Simulation summary

## Cu4BiAs3S4 (Pm), +0.8% biaxial strain in the (001) plane
PBEsol results
maximum distance from As to its first-shell neighbors: 2.555 angstrom
out-of-plane strain ε_⊥ for the (001) orientation: -0.736 %

## K2NiF4-type TiSr2O4
rigid-ion Morse (force field) results
remark: without LO-TO splitting
highest Γ-point phonon frequency: 691 cm-1
measured: highest zone-centre phonon 578 cm⁻¹ (powder, Raman)